intermetallic Ti₄IrCu₃ (space group No. 123) by MACE-MPA-0 (machine-learned potential) => atomic volume 14.6 Å³/atom
Mn₂GaAl₂Ge (manganese gallium aluminum germanide) (space group No. 99) by PET-OMat-S (machine-learned potential) => atomic volume 15.0 Å³/atom
AuInMn₃O₈ (gold indium manganese oxide) (space group No. 8) by vdW-DF-cx => atomic volume 11.2 Å³/atom
VMo₂N₃ (vanadium molybdenum nitride) (space group No. 187) by PET-OMat-S (machine-learned potential) => atomic volume 9.6 Å³/atom
2H-SnS₂ (space group No. 164) by PBE+D3(BJ) => atomic volume 22.5 Å³/atom
WRuIr₂O₈ (tungsten ruthenium iridium oxide) (space group No. 65) by PBE => atomic volume 11.1 Å³/atom
BAl2As3 (space group P3m1) by PBEsol => atomic volume 19.8 Å³/atom
SbTe (space group No. 194) by PBE+D3(BJ) => atomic volume 37.5 Å³/atom
GaAl₅P₂Sb₄ (space group No. 8), +4.5% axial strain in the [010] direction by PBEsol => atomic volume 26.5 Å³/atom
AlTaO4 (space group P-4m2) by LDA => atomic volume 9.5 Å³/atom [experiment: AlTaO4 (C2/m): volume = 11.73 Å³/atom (diffraction)]
Ba₂HfPbO₆ (barium hafnium lead oxide) (space group No. 123), +4.5% axial strain in the [100] direction by PBE => atomic volume 16.0 Å³/atom
β-Ta (space group P42/mnm) by MACE-MPA-0 (machine-learned potential) => atomic volume 18.7 Å³/atom [experiment: Ta (P-421m): volume = 18.41 Å³/atom (diffraction)]